First-principles data

Cd₄HgSe₅ (#119)
functional: r²SCAN
a-axis length: 4.356 Å
cell parameter along the c axis: 30.64 Å
theoretical density: 5.970 g/cc
avg. NN distance rNN: 2.660 Å
shortest bond length from Cd to its first coordination sphere: 2.656 Å
longest Cd bond length in the first coordination shell: 2.660 Å

PbSiGe₂ (#115), -0.5% uniaxial strain parallel to [110]
functional: GGA-PBEsol
remark: doubtful
D(E) averaged from about 0.2 eV below to about 0.2 eV above EF: 0.101 states/eV per atom

α-quartz germanium dioxide (#154), (0001) in-plane biaxial strain of +1%
functional: GGA-PBEsol
remark: without LO-TO splitting
highest optical phonon frequency at Γ: 904 cm^-1
experiment: unstrained GeO2 (P3121): highest zone-centre phonon 960 cm⁻¹ (Raman)

zirconium titanate (#166), under 1.5 GPa pressure
functional: PET-OMAD-S (machine-learned potential)
volume per atom: 9.9 A^3/atom

Y₂InGaO₆ (#164)
functional: GGA-PBEsol
formation energy: -2.39 eV/atom

titanium dioxide (#227)
functional: GGA-PBEsol
volume per atom: 24.2 A^3/atom
experiment: TiO2 (P42/mnm): volume 10.39 Å³/atom (diffraction)

CaTiN₂ (#187), same cell size and shape as SrTiN₂
functional: GGA-PBE
avg. NN distance rNN: 2.285 Å
average of the 5 shortest interatomic distances from the Ca site: 2.314 Å

Zr3VTi4Si8 (Pmm2)
functional: MACE-MPA-0 (machine-learned potential)
volume per atom: 15.7 A^3/atom

Ga₄AlAs₅ (#8)
functional: GGA-PBE
volume per atom: 23.7 A^3/atom

Pb₂SeTe (#6), (010) in-plane biaxial strain of -3%
functional: r²SCAN
longest Se bond length in the first coordination shell: 3.176 Å
strain perpendicular to the (010) plane: 2.072 %

Sr₂TiRuO₆ (#123), under 2 GPa pressure
functional: r²SCAN
remark: doubtful
total magnetic moment per atom: 0.20 μ_B/atom

calcium telluride (#216)
functional: GGA-PBE
computed energy gap: 2.88 eV
experiment: CaTe (Fm-3m): optical gap 4.1 eV

Sn₄Si₃C (#156)
functional: optB88-vdW
volume per atom: 26.0 A^3/atom

HfTiS₄ (#10), +1.5% shear deformation between [010] and [001]
functional: rev-vdW-DF2
lowest Γ-point phonon frequency excluding acoustic modes (imaginary reported as negative): -83.57 cm^-1

cesium iodide (#225), +3% biaxial strain in (001), no Poisson relaxation
functional: HSE06@PBE
computed energy gap: 4.78 eV
experiment: unstrained CsI (Pm-3m): band gap 6.4 eV

SnSi5C2Ge4 (Cm), +2.4% uniaxial strain along [100]
functional: SCAN
volume per atom: 18.4 A^3/atom